Formula  Symmetry  Method  Remark  Result  experimental value
Cs₁₃NaMgGe₁₆  #14  r²SCAN  -  theoretical band gap 1.62 eV  -
Li₂InBS₄  #7  HSE  -  theoretical band gap 4.01 eV  -
CaBe₂As₂  #62  HSE  -  theoretical band gap 1.06 eV  -
CuHgBe₂InTe₅  #4  HSE  -  net moment 0.00 μB per atom  -
In₁₆Ga₁₅Si₂P₃₁  #1  r2SCANh  -  energy of formation -0.42 eV per atom  -
(0001)-oriented Zn₂Al surface  #164  r²SCAN  -  surface energy 0.71 J/m²  -
Sm₂Te₃O₁₂  #164  HSE  4f levels left out  theoretical least direct gap 4.25 eV  -
zinc-blende GaSb  -  r2SCAN+rVV10  -  shear modulus 35 GPa; Young's modulus 87 GPa  shear modulus 34.2 GPa (isotropic average of measured elastic constants), Young's modulus 85 GPa (polycrystal, 298 K)
K2Sr3Ti4O11F2  I4/mmm  r2SCAN+rVV10  -  density 4.47 g/cm³; energy above competing phases 2 meV/atom; cohesive energy 6.16 eV/atom  -
HfCoRu₂Al₂  #164  r²SCAN  -  shear modulus 100 GPa; Young's modulus 257 GPa  -
K7Sc15S18  P-3  r2SCAN+rVV10  the magnetic order is undecided  largest atomic moment 0.03 μB; magnetisation 0.00 T; size of the spin polarisation at Fermi level 1 %  -
Zn₉Se₈Cl₂  #115  r2SCAN+rVV10  -  volume 22.6 Å³ per atom  -
NaHf3Zr6Al6C12Bi2  R-3m  r²SCAN  -  energy of formation -0.70 eV per atom  -
InGaTe₃  #9  HSE  -  volume 34.9 Å³ per atom  -
HgZn15Ga2Al2S16Cl12  P-4  r2SCAN+rVV10  -  energy of formation -1.13 eV per atom  -
rhombohedral CdTiO₃  -  r2SCAN+U+rVV10  -  energy of formation -2.56 eV per atom  formation enthalpy -1186.6 kJ/mol (hexagonal, 298 K)